{"formula": "AlGa5N6", "sg": "R3, No. 146", "xc": "HSE06@PBE", "theoretical lowest direct bandgap [eV]": 3.333}
{"formula": "ordered Ga0.5Al0.5P", "sg": "Cm, No. 8", "case": "-1.2% uniaxial strain along [010]", "xc": "r2SCAN meta-GGA", "lattice parameter a [angstrom]": 14.36, "lattice constant b [angstrom]": 3.807, "lattice constant c [angstrom]": 9.228, "density [g/cm3]": 3.255, "⟨dNN⟩ [angstrom]": 2.353, "minimum first-shell distance around Al [angstrom]": 2.352}
{"formula": "Hf2LaNaS6", "sg": "Amm2, No. 38", "xc": "RPBE", "effective mass of electrons [m_0]": 0.40}
{"formula": "PdCo", "sg": "R-3m, No. 166", "case": "-1% uniaxial strain along [0001]", "xc": "GGA-PBEsol", "lattice parameter a [angstrom]": 2.644, "lattice constant c [angstrom]": 12.55, "density [g/cm3]": 10.84, "⟨dNN⟩ [angstrom]": 2.590, "minimum first-shell distance around Pd [angstrom]": 2.590, "longest Pd bond length in the first coordination shell [angstrom]": 2.644}
{"formula": "CoIrSi2", "sg": "P2_1, No. 4", "case": "+2.4% biaxial strain in the (001) plane", "xc": "MACE-MPA-0+D3(BJ) (machine-learned potential)", "mean atomic volume [Å^3/atom]": 12.0}
{"formula": "cubic perovskite ZrCaO3", "case": "at 3 GPa", "xc": "r2SCAN meta-GGA", "theoretical VBM–CBM gap [eV]": 3.92}
{"formula": "NaBaFeF6", "sg": "P-31c", "xc": "PBE+U", "largest local magnetic moment (spin contribution) [Bohr magnetons]": 4.430}
{"formula": "SnZrPb2O6", "sg": "Amm2, No. 38", "case": "-1% biaxial strain in the (100) plane", "xc": "GGA-PBEsol", "effective mass of electrons [m_0]": 0.45}
{"formula": "ScLuB2S6", "sg": "R-3, No. 148", "xc": "revTPSS", "remark": "doubtful: the result may have an error that comes from the set-up or the analysis", "effective mass of electrons [m_0]": 0.87}
{"formula": "ordered In0.25Al0.75N", "sg": "Cm, No. 8", "case": "+1% uniaxial strain along [001], other dimensions held", "xc": "GGA-PBEsol", "remark": "doubtful", "hole eff. mass (directional harmonic avg.) [m_0]": 0.764}
{"formula": "NbCrN2", "sg": "R-3m, No. 166", "xc": "PET-OMat-S (machine-learned potential)", "bulk modulus B [GPa]": 288}
{"formula": "La4Mn3FeSi4", "sg": "Pmm2", "case": "+1.5% biaxial strain in the (001) plane", "xc": "LAK", "magnetic moment per atom [μB/atom]": 0.85}
{"formula": "La3PbVO8", "sg": "Cmcm", "xc": "r2SCAN meta-GGA", "magnetic moment per atom [μB/atom]": 0.00}
{"formula": "W2MoSi6", "sg": "C222", "case": "-3.6% biaxial strain in the (010) plane", "xc": "PET-OMat-S (machine-learned potential)", "mean atomic volume [Å^3/atom]": 13.0}
{"formula": "HfSc2BaO6", "sg": "P4/mmm, No. 123", "xc": "r2SCAN meta-GGA", "remark": "doubtful: it includes the strain energy of another functional's geometry", "E_form [eV/atom]": -3.16}
{"formula": "SnTlKF6", "sg": "P3m1, No. 156", "xc": "SevenNet-0 (machine-learned potential)", "lowest zone-center optical phonon frequency (negative if imaginary) [cm⁻¹]": -41.30}
{"formula": "Zn4Se3Te", "sg": "P3m1", "xc": "GGA-PBEsol", "hole eff. mass (directional harmonic avg.) [m_0]": 0.243, "shear modulus (VRH average) [GPa]": 26.58, "Hill Young's modulus EH [GPa]": 69.49, "elastic stiffness c11 [GPa]": 97.46, "elastic stiffness c12 [GPa]": 44.79}
{"formula": "ordered Cd0.5Hg0.5O", "sg": "P3m1, No. 156", "experiment": "Cd0.5Hg0.5O (C2/m): volume = 15.04 Å³/atom (diffraction)", "xc": "GGA-PBEsol", "mean atomic volume [Å^3/atom]": 16.9}
{"formula": "Pt3MnO8", "sg": "C2/m, No. 12", "case": "+0.75% biaxial strain in the (001) plane", "xc": "GGA-PBE", "magnetic moment per atom [μB/atom]": 0.25}
{"formula": "inverse Heusler CoMn2Si", "xc": "RPBE", "remark": "doubtful", "DOS within ~0.2 eV of EF [states/eV per atom]": 0.735, "average vF [10⁵ m/s]": 1.417, "spin polarization P close to the Fermi level [%]": 99.46, "largest local magnetic moment (spin contribution) [Bohr magnetons]": 2.744}
{"formula": "ordered Sn0.5Ge0.5Sb2Te4", "sg": "Cm, No. 8", "case": "-0.5% biaxial strain in the (100) plane", "xc": "PBE+D3(BJ)", "longest Sn bond length in the first coordination shell [angstrom]": 3.290, "out-of-plane strain ε⊥ for the (100) orientation [%]": 0.585}
{"formula": "NaAgCl2", "sg": "P-3m1", "case": "-0.75% biaxial strain in the (0001) plane", "xc": "GGA-PBEsol", "lattice parameter a [angstrom]": 3.905, "lattice constant c [angstrom]": 18.98, "density [g/cm3]": 4.010, "⟨dNN⟩ [angstrom]": 2.749, "minimum first-shell distance around Cl [angstrom]": 2.724, "longest Cl bond length in the first coordination shell [angstrom]": 2.785}
{"formula": "19H-SiC", "case": "+2.25% biaxial strain in the (11-20) plane", "experiment": "unstrained SiC (phase not stated): electron mass = 0.6 m_e (mean value)", "xc": "GFN1-xTB (tight binding)", "effective mass of electrons [m_0]": 0.64}
{"formula": "TiPbSr2O6", "sg": "Fm-3m, No. 225", "xc": "SevenNet-l3i5 (machine-learned potential)", "lowest zone-center optical phonon frequency (negative if imaginary) [cm⁻¹]": -166.1}